Simulation summary

NiCuAl2 (space group P4/mmm) by PW91 (remark: without LO-TO splitting) => maximum zone-center phonon frequency (no LO-TO splitting) 345 1/cm
Al4AsP3 (space group P-43m), -0.75% biaxial strain in the (111) plane by DFT (PBEsol) (remark: without LO-TO splitting) => maximum zone-center phonon frequency (no LO-TO splitting) 431 1/cm
ZnCaRb2F6 (space group P4/mmm, no. 123) by PET-MAD-S 1.6 (machine-learned potential) (remark: without LO-TO splitting) => maximum zone-center phonon frequency (no LO-TO splitting) 490 1/cm
Zr2N2O (space group P2_1/m, no. 11) by PET-MAD-S 1.6 (machine-learned potential) (remark: without LO-TO splitting) => maximum zone-center phonon frequency (no LO-TO splitting) 682 1/cm
zincite (zinc oxide), -1.5% uniaxial strain along [11-20] by Tersoff (force field) (remark: without LO-TO splitting) => maximum zone-center phonon frequency (no LO-TO splitting) 678 1/cm [lab value: ZnO (P63mc): highest zone-centre phonon 552 cm⁻¹ (the silent B1 mode, at 10 K, by inelastic neutron scattering, on a single crystal)]
4H-silicon carbide, +0.75% biaxial strain in the (0001) plane by DFT (PBE) (remark: without LO-TO splitting) => maximum zone-center phonon frequency (no LO-TO splitting) 887 1/cm [lab value: unstrained SiC (3-layer polytype, F-43m): highest zone-centre phonon 795 cm⁻¹ (Raman)]
SnGe (space group P6_3mc, no. 186), +2.4% biaxial strain in the (11-20) plane, other dimensions held by GFN1-xTB (tight binding) (remark: without LO-TO splitting) => maximum zone-center phonon frequency (no LO-TO splitting) 223 1/cm
Fe2Co6NiSi3 (space group I4/mmm) by MACE-MPA-0 (machine-learned potential) (remark: without LO-TO splitting) => maximum zone-center phonon frequency (no LO-TO splitting) 321 1/cm